Computed values

Crystal & Space group & System & Theory & Remark & Result & experiment \\
\hline
Cd6TiO8 & Fm-3m & - & SevenNet-0 (machine-learned potential) & - & shear modulus (Hill average) 36.89 GPa; Young's modulus (Hill average) 100.8 GPa; elastic constant C11 167.4 GPa; elastic constant C12 104.2 GPa; elastic constant C44 40.87 GPa; Poisson's ratio (Hill average) 0.366 & - \\
ZrGaAl2 & Fmmm & - & HSE06 & - & calculated band gap 0.0 eV & - \\
SrThF6 & Fm-3m & - & r²SCAN+D3(BJ) & - & calculated band gap 7.6 eV & - \\
SrAgAsO4 & Cmcm & on the lattice of CaAgAsO4 & HSE06 & - & calculated band gap 3.2 eV & - \\
MoRu2Ni & P-6m2 & under 4.5 GPa & WC & - & density of states within about 0.2 eV of the Fermi level 1.298 states/eV per atom; mean Fermi velocity 3.131 10⁵ m/s & - \\
Pt7Ni2 & P-31m & - & PBEsol+DMFT & - & largest lasting moment of a d shell in the paramagnet 0.554 μB; largest instantaneous moment of a d shell 1.061 μB; mass enhancement of the quasiparticles 1.576 & - \\
ordered Zn2Sn0.5Ge0.5O4 & C2/m & - & rigid-ion Morse (force field) & - & shear modulus (Hill average) 63.03 GPa; Young's modulus (Hill average) 165.4 GPa; highest zone-centre vibration of the computed cell 875.9 cm⁻¹; Poisson's ratio (Hill average) 0.312; longitudinal speed of sound in a polycrystal 6.004 km/s; transverse speed of sound in a polycrystal 3.137 km/s & - \\
LiI & P-3m1 & +1% strain along the [1-100] axis, no transverse cell relaxation & vdW-DF2 & - & calculated smallest direct gap 3.818 eV & unstrained LiI (Fm-3m): band gap 6.0 eV \\
PtS2 & R-3m & -3.6% biaxial strain in the (0001) plane, other dimensions held & r²SCAN+D3(BJ) & - & calculated band gap 0.8 eV & unstrained PtS2 (P-3m1): band gap 0.95 eV (layer-type structure) \\
Ni2AgZn & P4/mmm & under 6 GPa & PBEsol & - & volume 12 Å³/atom & - \\
SiO2 & C222_1 & under 2 GPa & HSE06 & - & calculated smallest direct gap 7.655 eV & SiO2 (P42/mnm) at ambient pressure: optical gap 8.75 eV (single crystal, 290 K, optical absorption threshold) \\
PdAuZn & I4mm & - & HSE12s & doubtful: it relaxed to a cell whose proportions differ from the given one's by over 8% & density of states within about 0.2 eV of the Fermi level 0.276 states/eV per atom; mean Fermi velocity 10.20 10⁵ m/s; shear modulus (Hill average) 31.07 GPa; Young's modulus (Hill average) 86.61 GPa; elastic constant C11 146.3 GPa; elastic constant C12 130.9 GPa & - \\
Cd2Hg2SeSTe2 & Pm & - & r²SCAN & - & density 6.590 g/cm³; mean distance to the nearest neighbour 2.663 Å; lattice constant a 6.257 Å; lattice constant b 4.471 Å; lattice constant c 8.937 Å; β of the conventional cell 90.14 ° & - \\
In2GaBP4 & Pmm2 & - & r²SCAN+SOC & - & formation energy -0.2 eV/atom & - \\
Hf3SSeTe4 & P3m1 & - & LDA & - & density of states within about 0.2 eV of the Fermi level 0.227 states/eV per atom & - \\
B2 CoAl & Pm-3m & (111) in-plane biaxial strain of +2% & HSE06 & - & lowest optical phonon at the zone centre (negative if imaginary) 307.9 cm⁻¹ & - \\
BaNiSi & P4/nmm & - & PBEsol & - & volume 26 Å³/atom & - \\
Ti2Zr4N3 & Cm & - & r²SCAN & - & density of states within about 0.2 eV of the Fermi level 0.531 states/eV per atom & - \\
B2AsSb & R3m & +1.5% uniaxial deformation along [1-100] & SOGGA & - & volume 16 Å³/atom & - \\
CsKWO2F4 & Cm & - & PBEsol & - & static dielectric constant 11 & - \\
La6Al3ZnCd2 & Cmmm & - & r²SCAN & - & mean distance from Zn to its 14 nearest neighbours 3.571 Å & - \\
Zr3C2As & P6_3/mmc & at the lattice parameters of Ti3C2As & HSE06 & - & calculated band gap 0.0 eV & - \\
Li2MgBr4 & Cmmm & +2.25% shear strain between [100] and [001] & vdW-DF3-opt1 & without LO-TO splitting & highest zone-center phonon 349 cm-1 & - \\
Sr2CdSb2 & Cmc21 & - & HSE06 & - & lowest optical phonon at the zone centre (negative if imaginary) 52.25 cm⁻¹ & - \\